With DFT (PBE), we obtain for VNbC$_{2}$ [R-3m, No. 166] a lattice constant a of 3.075 Å, a lattice constant c of 14.89 Å, a density of 6.858 g/cm³, a mean distance to the nearest neighbour of 2.147 Å and a shortest distance between two atoms of 2.128 Å.
Calculations on a (11-20)-oriented film of CoNiGeSi$_{3}$ (thickness ≈ 8 Å, Ir substituted for the outermost Co) with DFT-LDA yield a work function of 5.03 eV.
Calculations on ZnGeN$_{2}$ [R3m, No. 160] with PET-MAD-S 1.6 (machine-learned potential) yield a volume of 11.5 Å³/atom. As measured, ZnGeN2 (Pna21) has a volume of 11.40 Å³/atom (diffraction).
With PBE+D3(BJ), we obtain for LiPO$_{2}$H$_{2}$ [C2/m, No. 12] a formation energy of -1.39 eV/atom.
Calculations on a neutral N interstitial in WMo3N4 [P-6m2] (32-atom cell) with rSCAN yield a density of states within about 0.4 eV of the Fermi level of 0.352 states/eV per atom.
With DFT (PBEsol), we obtain for Sc$_{3}$CoC$_{4}$ [Immm, No. 71] a volume of 10.8 Å³/atom. In experiments on Sc3CoC4 (Immm), the volume is 11.11 Å³/atom (293 K, diffraction).
Calculations on a $\mathrm{Cu_{Pt}}$ center (site 2 of 3) in Pt$_{3}$NiAl$_{6}$ [P3m1, No. 156] (on 1 of 9 sublattice sites) with DFT (PBE) yield a density of states within about 0.4 eV of the Fermi level of 0.214 states/eV per atom.
Calculations on alpha-quartz-type CO$_{2}$(0001) (film thickness 6.1 Å) with DFT (PBE) yield an ionization potential of 9.19 eV.
Calculations on B27 TiSi(010) (film thickness 3.6 Å) with RPBE (remark: doubtful: it includes the strain energy of another functional's geometry) yield a surface energy of 1.75 J/m2.
Calculations on a neutral $\mathrm{Va_{Zr}}$ center (site 1 of 2) in Zr$_{2}$GeSiO$_{8}$ [I-4, No. 82] (simulation box of 24 atoms) with r2SCAN meta-GGA yield a net spin moment of the cell of 4 μB and a largest spin moment on one atom of 0.551 μB.
With r2SCAN meta-GGA, we obtain for a neutral $\mathrm{H_{i}}$ center in Hf$_{4}$CN$_{3}$ [Pm-3m, No. 221] (simulation box of 32 atoms) a largest shift of a host atom of 0.144 Å.
Calculations on a 2D form of Sn$_{2}$TeS$_{2}$Se [Cm, No. 8] (thickness of 2 layers) with PBE+D3(BJ) yield a mean distance to the nearest neighbour of 2.661 Å, a height between the outermost atoms of 9.534 Å and a mean spacing of the layers of 6.072 Å.
Calculations on Al$_{5}$P$_{3}$Sb$_{2}$ [I-4m2, No. 119] with PET-OMat-S+D3(BJ) (machine-learned potential) yield a formation energy of -0.31 eV/atom.
With r2SCAN meta-GGA, we obtain for a neutral In vacancy (site 1 of 3) in InAlSb2 [P3m1] (36-atom cell) (remark: doubtful: the moment doesn't fit the electron count, so bands are partly filled on this k-mesh) a net spin moment of the cell of 0.554 μB and a largest spin moment on one atom of 0.053 μB.
Calculations on a $\mathrm{Mn_{Si}}$ center in zinc blende SiGe (on 1 of 16 sublattice sites) with DFT-LDA yield a net spin moment of the cell of 3 μB and a largest spin moment on one atom of 3.779 μB.
With HSE06@PBE, we obtain for the (10-10) surface of InAlO3 [P63/mmc] (8.5 Å film) a calculated band gap of 3.03 eV.